First-principles data

We ran r2SCAN0 on LaYS3 (lanthanum yttrium sulfide) (P21/m, no. 11) and found that its computed widest gap near the Fermi level is 2.661 eV and its computed gap between filled and empty levels is 2.661 eV.
We ran HSE06 on a (110)-oriented surface of InP (indium phosphide) (18.7 Å film) and found that its ionization energy is 5.60 eV. When it is measured, the ionisation energy is 5.85 eV ((110) face, photoemission).
When the (100) surface of Au3Al2 (Pnma) (11.9 Å film) is calculated with BLYP, the work function is 3.88 eV.
We ran r2SCAN+rVV10 on Nb2WAlC2 (P63mc, no. 186) and found that its density of states within about 0.4 eV of the Fermi level is 0.380 states/eV per atom.
We ran r2SCAN+rVV10+SOC on the Ti(W)^{×} defect (site 1 of 3) in Hf3Ti2W3C4 (P3m1, no. 156) (48-atom cell) and found that its density of states within about 0.4 eV of the Fermi level is 0.672 states/eV per atom.
We ran PET-OMat-S (machine-learned potential) on the (110) surface of RuCuAl3 (I4mm) (6.6 Å film) and found that its surface energy is 1.25 J/m².
We ran vdW-DF2 on the As(Al)^{×} defect (next to 4 As) in ordered In0.5Al0.5P0.5As0.5 (Pmm2, no. 25) (32-atom cell, from the pure elements) and found that its formation energy is 2.37 eV.
We ran PBEsol on CoGa2 (Fddd) and found that its formation energy is -0.29 eV per atom.
When a (101)-oriented ordered Ta0.2Nb0.8Mn surface (P4/mmm, no. 123) (8.9 Å film) is calculated with r2SCAN, the work function is 3.79 eV.
We ran HSE06 on the As(S) defect (next to 1 Cu, 1 Mn and 2 Zr) in CuMnZrS4 (Imma, no. 74) (1 in 16) and found that its density of states within about 0.4 eV of the Fermi level is 0.222 states/eV per atom, its spin polarisation near the Fermi level is 85.41 %, its net spin moment of the cell is 15 μB and its largest spin moment on one atom is 4.153 μB.
When a (010)-oriented Ti6CoCu5 surface (Cmm2, no. 35) (6.5 Å film) is calculated with EAM (force field), the surface energy is 1.50 J/m².
When TiTaMo2 (Cmcm, no. 63) is calculated with r2SCAN+SOC (remark: doubtful: it includes the strain energy of another functional's geometry), the formation energy is -0.10 eV per atom.
We ran r2SCAN on the Ge(Al) defect in InAlO3 (R3c, no. 161) (1 in 8) and found that its computed widest gap near the Fermi level is 2.829 eV and its computed gap between filled and empty levels is 0.000 eV.
We ran PBEsol on PdNi3GeSi3 (R3, no. 146) (remark: doubtful: the average over energy may be far from the value at the Fermi level itself, and can even change the other way) and found that its density of states within about 0.4 eV of the Fermi level is 0.401 states/eV per atom.
We ran r2SCAN-L on Pt5Pd (P4/mmm, no. 123) (remark: doubtful: it includes the strain energy of another functional's geometry) and found that its formation energy is 0.00 eV per atom.
We ran LDA on Ca2ZrO4 (Pbam) and found that its hole mass (harmonic mean over directions) is 1.628 m_e.